Formula, Symmetry, Case, expt., Functional, Remark, Result
YRh₃, "P6₃/mmc, hexagonal", (10-10) facet, -, r²SCAN, "on (10−10), next to Rh and Y", energy of H2's fragments side by side in r2SCAN -1.46 eV
V₈C₇, "P4₃32, cubic", aluminum in an interstitial position, -, r²SCAN, -, binding energy of one added Al atom -5.01 eV; voltage for one added Al atom -1.67 V; volume that one added Al atom takes up 11.9 Å³; change of the cell's net moment with one Al atom added 0.00 μB
Yb₃Ge₅, "P-62m, hexagonal", (10-10) facet, -, RPBE, -, adsorption energy of N by RPBE -0.10 eV
Y₂InSn₃, "Amm2, orthorhombic", (115) facet, -, r²SCAN, -, surface energy 0.90 J/m2
Mg₄ZnO₅, "I4/m, tetragonal", (310) facet, -, "HSE06, as a correction to r2SCAN+rVV10", -, ionisation energy by HSE06 5.73 eV; electron affinity by HSE06 at the most stable face 0.23 eV
ScRuB₂, "Pnma, orthorhombic", -, -, r²SCAN, -, volume 11.2 Å³/atom
Mg₃MnTe₄, "P-4m2, tetragonal", (114) facet, -, r2SCAN+rVV10, -, ionization energy 5.83 eV
FeGeSbO₆, "P-31c, trigonal", -, -, HSE, -, net moment 0.00 μB/atom
ScMo₂O₆, "P2₁/c, monoclinic", -, -, HSE, without LO-TO splitting, top optical phonon 817 cm-1
Sc₂ZnN, "Cmcm, orthorhombic", neutral missing zinc atom, -, r²SCAN, -, change of the net moment by a vacancy 0.89 μB
BaAl₄O₇, "Pnma, orthorhombic", fluorine in an interstitial position, -, "the study of a defect (r2SCAN, against HSE06's band edges)", -, "defect's formation energy in mid-gap, under the growth that favours it 1.00 eV; interstitial's formation energy in mid-gap, from its element -2.48 eV"
Ce₃AlN, "Pm-3m, cubic", -, -, GGA-PBEsol, -, largest atomic moment 0.52 μB; magnetisation 0.22 T; size of the spin polarisation at Fermi level 33 %; lead of parallel spins over the best other order 14 meV per magnetic atom
DyOBr, "R-3m, rhombohedral", -, -, vdW-DF3-opt2, 4f levels left out, calculated least direct gap 3.94 eV
TiTcN₂, "Pmmn, orthorhombic", -, -, r²SCAN, -, bulk modulus 328 GPa
PrRhAl, "Pnma, orthorhombic", -, -, r²SCAN, -, volume 20.6 Å³/atom
Y₂₇SiN₂₆, "Fm-3m, cubic", -, -, r2SCANh, -, energy of formation -1.84 eV/atom
TlBi₃O₄Cl₂, "P4/mmm, tetragonal", -, -, HSE, -, calculated band gap 1.99 eV
GaAlO₃, "Pna2₁, orthorhombic", -, -, r²SCAN, -, energy of formation -2.67 eV/atom
NiAl2S4, P-3m1, -, -, r2SCAN+rVV10, -, shear modulus 26 GPa; Young's modulus 65 GPa
L12 Mn₃Sb, "Pm-3m, cubic", (110) facet, -, r²SCAN, -, surface energy 1.08 J/m2
stibnite Sb2S3, Pnma, -, formation enthalpy -0.312 eV/atom (298 K), r2SCAN+rVV10, -, energy of formation -0.32 eV/atom
lead-tin yellow type I, "P4₂/mbc, tetragonal", -, -, r²SCAN, -, energy of formation -1.54 eV/atom
LaV₃O₉, "P2₁/m, monoclinic", (111) facet, -, RPBE, relaxed again to a volume 9% larger than its try's, adsorption energy of H by RPBE -0.28 eV
pyrochroite manganese hydroxide, "P-3m1, trigonal", -, "bulk modulus 37 GPa (CdI2-type layered hydroxide, high-pressure powder XRD)", r²SCAN, -, bulk modulus 50 GPa